{"compound": "Li₂NiAlO₄", "space_group": "C2/m, #12", "method": "SevenNet-l3i5 (machine-learned potential)", "average volume per atom [Å³/atom]": 8.4}
{"compound": "MoNi₂Al", "space_group": "Fm3̄m, #225", "method": "r2SCAN meta-GGA", "average volume per atom [Å³/atom]": 12.6}
{"compound": "diamond-cubic Ge", "space_group": "Fd-3m", "measured": "volume 22.63 Å³/atom (diffraction)", "method": "optB88-vdW", "average volume per atom [Å³/atom]": 24.3}
{"compound": "TaWMo₂Se₈", "space_group": "Pmm2, #25", "system": "-2.4% biaxial strain in the (010) plane", "method": "GFN1-xTB (tight binding)", "average volume per atom [Å³/atom]": 18.3}
{"compound": "Sn₂CSi", "space_group": "R3m, #160", "system": "+1% biaxial strain in the (0001) plane", "method": "PET-OMAD-S (machine-learned potential)", "average volume per atom [Å³/atom]": 21.1}
{"compound": "NaFeO2", "space_group": "C2/m", "system": "-1% biaxial strain in the (001) plane", "measured": "unstrained NaFeO2 (Pna21): volume 13.60 Å³/atom (diffraction)", "method": "AM05", "average volume per atom [Å³/atom]": 10.4}
{"compound": "WMo3", "space_group": "P2/m", "system": "+0.75% biaxial strain in the (001) plane", "method": "SevenNet-l3i5 (machine-learned potential)", "average volume per atom [Å³/atom]": 16.1}
{"compound": "LiScFe₂O₄", "space_group": "P4/mmm, #123", "system": "at 6 GPa", "method": "SevenNet-l3i5 (machine-learned potential)", "average volume per atom [Å³/atom]": 10.8}
{"compound": "Mo4S5Te3", "space_group": "Pm", "system": "+2% uniaxial strain along [010]", "method": "PBE+D3(BJ)", "average volume per atom [Å³/atom]": 20.0}
{"compound": "magnesium dititanate (MgTi₂O₅)", "space_group": "Pmmn, #59", "measured": "MgTi2O5 (Cmcm): volume 11.37 Å³/atom (diffraction)", "method": "rigid-ion Morse (force field)", "remark": "doubtful: it relaxed to a cell whose proportions differ from the given one's by over 8%", "average volume per atom [Å³/atom]": 11.8}
{"compound": "FePt₂Ni", "space_group": "P3m1, #156", "method": "DFT (PBEsol)", "average volume per atom [Å³/atom]": 13.3}
{"compound": "wurtzite AlP", "space_group": "P63mc", "system": "-3.6% biaxial strain in the (11-20) plane", "method": "GFN1-xTB (tight binding)", "average volume per atom [Å³/atom]": 20.6}